How well do first-principles methods describe Pr2O2Te (I4/mmm)?

Volume: measured: 21.16 Å³/atom (diffraction) | calculated: r2SCAN 21.93 Å³/atom; MACE-MPA-0 (machine-learned potential) 21.71 Å³/atom; HSE06 21.79 Å³/atom; PET-OMat-S (machine-learned potential) 21.99 Å³/atom; r2SCAN+rVV10 21.61 Å³/atom; PBE 22.17 Å³/atom; PBEsol 19.84 Å³/atom; SevenNet-l3i5 (machine-learned potential) 22.05 Å³/atom
Band gap: measured: 2.6 eV (powder, diffuse reflectance) | calculated: r2SCAN 0.32 eV; PBEsol+SOC 0.00 eV; MS-B86bl 0.00 eV; PBEsol 0.00 eV
Lattice constant a: measured: 4.054 Å (powder X-ray diffraction); 4.056 Å (diffraction); 4.06 Å | calculated: PBEsol 3.962 Å
Lattice constant c: measured: 12.826 Å (powder X-ray diffraction); 12.858 Å (diffraction); 12.83 Å | calculated: PBEsol 12.64 Å